DFT results

* LaO3Y (space group R-3, #148): r2SCAN V/N 16 Å^3/atom
* Fe2O7Sb2 (space group C2/m, #12), with the lattice vectors of Fe2As2O7: CHGNet 0.3.0 (machine-learned potential) (remark: doubtful: it relaxed to a cell whose proportions differ from the given one's by over 8%; without LO-TO splitting) top zone-centre optical mode 856 cm⁻¹
* tetragonal OPd (space group P4_2/mmc, #131): PBEsol V/N 12 Å^3/atom; vs lab value: volume 12.23 Å³/atom (diffraction)
* NaGeCl3 (space group R3c), +0.75% biaxial strain in the (0001) plane: r2SCAN E(ε) − E(0) 0.154 meV per atom, direction-averaged in-plane stress σip (positive for tension) 0.110 GPa
* LiO4RbS (space group F-43m, #216): B1WC theoretical minimum direct band gap 6.745 eV
* rock-salt CTa (space group Fm-3m, #225), -0.8% (110) biaxial strain: HSE03+SOC density of states N(E) averaged over approximately EF ± 0.2 eV 0.259 states/eV per atom, Fermi-surface average of vF 11.46 10⁵ m/s, E(ε) − E(0) 3.142 meV per atom, direction-averaged in-plane stress σip (positive for tension) -5.878 GPa
* CuHf4N2Zn (space group P-6m2, #187): MS-PBEl density of states N(E) averaged over approximately EF ± 0.2 eV 0.589 states/eV per atom
* HPTi (space group F-43m, #216): PBEsol V/N 14 Å^3/atom